DFT results

| formula | space group | system | method | remark | result | experimental value |
|---|---|---|---|---|---|---|
| GeSi5 | I-4m2 | -1% biaxial strain in the (110) plane | Tersoff (force field) | without LO-TO splitting | maximum zone-center phonon frequency (no LO-TO splitting) 534 cm^-1 | - |
| trigonal HfSnS$_{4}$ | P$\bar{3}$m1 | - | HSEsol | - | theoretical lowest direct bandgap 2.372 eV | - |
| orthorhombic BN | Fmm2 | uniaxially strained by -3% along [010] | PBE0 | - | theoretical lowest direct bandgap 6.654 eV | BN (hexagonal (h-BN), P63/mmc): smallest direct gap = 6.4 eV (film, 300 K, photocurrent spectroscopy) |
| hcp Ag | - | +3% (0001) biaxial strain | PET-OMat-S (machine-learned potential) | - | average volume per atom 18.4 Å³ per atom | unstrained Ag (P63/mmc): volume = 17.81 Å³/atom (diffraction) |
| Co | Fm-3m | spins alternating (111) planes | DFT-LDA | - | theoretical bandgap 0.00 eV | Co (A1, Fm-3m): band gap = 0 eV (metallic, no gap) |
| tetragonal HfZrO$_{4}$ | P4/mmm | at 4 gigapascals | DFT (PBE) | - | relative volume variation -1.573 % | - |
| MnSnCl6 | R3 | +2% biaxial strain in the (0001) plane | BLYP | - | largest single-site spin moment (m$_{max}$) 4.329 μ_B | - |
| monoclinic NbWN2Cl2 | Cm, No. 8 | - | PBE+D3(BJ) | - | minimum first-shell distance around W 1.980 Å; longest W–neighbour distance in the first coordination sphere 1.989 Å | - |
| sphalerite-type CdSe | - | - | MACE-MPA-0 (machine-learned potential) | - | average volume per atom 30.3 Å³ per atom | CdSe (P63mc): volume = 28.05 Å³/atom (diffraction) |
| hexagonal AlHfGeN | P$\bar{6}$m2 | at 1.5 gigapascals | rev-vdW-DF2 | - | D(E) averaged from about 0.2 eV below to about 0.2 eV above E$_{F}$ 0.211 states/eV per atom | - |
| rhombohedral SnTiN$_{2}$ | R$\bar{3}$m | - | DFT (PBE) | - | D(E) averaged from about 0.2 eV below to about 0.2 eV above E$_{F}$ 0.174 states/eV per atom; average Fermi velocity 2.852 10⁵ m/s | - |
| WZrS$_{4}$ | - | sheet, ΔL/L$_{0}$ = +1% along the in-plane direction orthogonal to a shortest lattice vector, other dimensions clamped | DFT (PBEsol) | - | D(E) averaged from about 0.2 eV below to about 0.2 eV above E$_{F}$ 0.574 states/eV per atom | - |